First-principles data

crystal, symmetry, expt., functional, volume [Å³/atom]
9R-BaRuO3, R-3m, volume 13.78 Å³/atom (diffraction), PBE, 14.1
bismuth thiophosphate (BiPS4), Ibca, volume 24.13 Å³/atom (diffraction), PBE, 25.4